DFT results

Hf$_{2}$Al (space group P6$_{3}$/mmc)
functional: DFT-LDA
atomic volume: 19 A^3/atom

Ga$_{4}$AlP$_{3}$As$_{2}$ (space group R3m), -3% equibiaxial strain in (10-10)
functional: MACE-MPA-0+D3(BJ) (machine-learned potential)
atomic volume: 20 A^3/atom

HfIrRhIn (space group I-4m2)
functional: r2SCAN-L
atomic volume: 17 A^3/atom

Ge$_{3}$N$_{2}$ (space group R-3m)
functional: OFR2
atomic volume: 13 A^3/atom

Ge2BiSbS5 (space group Cm)
functional: PET-MAD-S 1.6 (machine-learned potential)
atomic volume: 25 A^3/atom

CrB (space group Cmcm)
functional: HSE
atomic volume: 8 A^3/atom
measured: volume = 8.50 Å³/atom (diffraction)

Zr$_{3}$S$_{5}$Se (space group R3)
functional: r2SCAN+rVV10
atomic volume: 23 A^3/atom

Mg2HgZn2O5 (space group R3m)
functional: CHGNet 0.3.0+D3(BJ) (machine-learned potential)
atomic volume: 13 A^3/atom